- Y2ScCu3O6 (C2/m): B1WC theoretical band gap 3.75 eV
- ZrTi3N4 (I4/mmm): HSE06 theoretical band gap 0.00 eV
- orthorhombic Nb₂Ru₂CN (Imm2, #44): r²SCAN theoretical band gap 0.00 eV
- ScAlN2 (R-3m), at 16 GPa: LAK theoretical band gap 1.27 eV
- monoclinic Sr₂Li₂HfSe₅ (C2/m, #12), (001) in-plane biaxial strain of -1%: r²SCAN theoretical band gap 1.02 eV
- tetragonal AgSb (I4₁/amd, #141): rVV10 theoretical band gap 0.00 eV
- trigonal GeSi₂ (P3̄m1, #164), (0001) in-plane biaxial strain of +1.5%: HSE12 theoretical band gap 1.23 eV
- orthorhombic BN (Fmm2, #42), applied [001]–[100] shear of +6.75%: HSE06 theoretical band gap 4.65 eV; vs experimental value: unstrained BN (phase not stated): band gap = 6.4 eV (300 K, indirect)
- monoclinic Al₂Ir (C2/m, #12), in the Al₂Cu lattice: HSE06 theoretical band gap 0.00 eV
- tetragonal Ta₂Ru (I4/mmm, #139): rMS-RPBEl theoretical band gap 0.00 eV
- trigonal Hf₂ZrSnSe₈ (P3m1, #156): HSE06+D3(BJ) theoretical band gap 0.71 eV
- trigonal ordered Mg₀.₃₇₅Zn₀.₆₂₅O (P3m1, #156): SOGGA theoretical band gap 1.20 eV
- monoclinic La₃Te₂S (C2/m, #12): HSE06 theoretical band gap 0.00 eV
- Ca4PCl5 (C2/m), +2% uniaxial strain along [100], other dimensions held: HSE06 theoretical band gap 2.85 eV
- In2AlSb3 (P3m1), on the lattice of In2GaSb3: HSE12 theoretical band gap 1.13 eV
- Ba4Pb2BiAsSb2 (Pm): r²SCAN0 theoretical band gap 1.17 eV
- trigonal HfNbPtSe₆ (P3m1, #156): HSE06 theoretical band gap 0.00 eV
- trigonal Ga₅AlPBi₅ (P3m1, #156): HLE17 theoretical band gap 0.00 eV
- orthorhombic BiN₂F₅ (Immm, #71), applied [010]–[100] shear of +1.2%: evGW0@r²SCAN theoretical band gap 7.01 eV
- K3H2F (P-3m1): PBEsol+D3(BJ)-ATM theoretical band gap 3.48 eV
- orthorhombic Sc₂Ru₃In (Cmmm, #65): r²SCAN theoretical band gap 0.00 eV
- orthorhombic Ti₆CuRu₂Zn₃ (Cmmm, #65): AM05 theoretical band gap 0.00 eV
- ZnV2O6 (C2), +1.5% biaxial strain in the (100) plane: optB86b-vdW theoretical band gap 2.51 eV; vs experimental value: unstrained ZnV2O6 (C2/m): band gap = 2.09 eV (powder, diffuse reflectance)
- antiperovskite Mn₃InN (Pm3̄m, #221): PBEsol+DMFT theoretical band gap 0.00 eV
- tetragonal Au₂Ag₂SnSb (I4mm, #107), in the Au₂Cu₂SnSb lattice: LDA theoretical band gap 0.00 eV
- In4As3N (Pm-3m): LDA theoretical band gap 0.00 eV
- MgSnP2 (I-42d), +2.4% uniaxial strain along [110]: HLE16 theoretical band gap 1.67 eV
- monoclinic BaAu₂Sb₂ (P2₁/m, #11): HSE06 theoretical band gap 0.00 eV
- tetragonal RbNaCdTe₂ (I4̄m2, #119): LDA (VWN) theoretical band gap 0.90 eV
- tetragonal SrHfN₂ (P4/nmm, #129): HSE06 theoretical band gap 2.57 eV
- tetragonal La₂IrCuC (P4/mmm, #123): HSE06 theoretical band gap 0.00 eV
- MgLaZn2Cd (I-4m2): r²SCAN theoretical band gap 0.00 eV